Simulation summary

Formula; Space group; Case; Theory; Calculated direct gap Eg,dir [eV]; expt.
Al4BrClI2Se4; P1; -; HSE06+D3; 2.880; -
CH6F6N3As; R-3m; 6 GPa; PBEsol; 3.030; -
C4H3Cl2NS; P21/c; at 6 GPa; RS-DDH; 4.692; -
rutile (O2Ti); -; -; HSEsol; 3.253; smallest direct gap 3.2 eV (rutile)
AgCuHfRb2Te4; C222; 2 GPa; r2SCAN; 1.853; -
Pb3S2Te; P-3m1; -; HSE06; 0.780; -
Sr3In2O6 (strontium indium oxide); I4/mmm; -0.75% equibiaxial strain in (001); r2SCAN; 2.329; -
cubic KO3Ta; -; +2% equibiaxial strain in (110); DD-PBE0; 4.077; unstrained KO3Ta (Pm-3m): smallest direct gap 4.35 eV (single crystal, spectroscopic ellipsometry)